Simulation summary

compound & space group & system & functional & result & observed \\
\hline
ZnCdC2N4 & P2/m & - & r2SCAN meta-GGA & mixing energy relative to CdCN2 and ZnCN2 in the R-3m structure 19.04 meV/atom & - \\
L10 FePt & P4/mmm, no. 123 & +1% uniaxial strain parallel to [100] & r²SCAN-L & magnetic moment 1.68 μB per atom & unstrained FePt (P4/mmm): net moment 1.7 μB/atom \\
orthorhombic Al3BPAsSb2 & Amm2, no. 38 & - & HSE06 hybrid DFT & atomic volume 22.7 Å³/atom & - \\
monoclinic Hf2SnS4TeSe & Cm, no. 8 & - & HSE06+D3(BJ) & theoretical min. direct gap 1.201 eV & - \\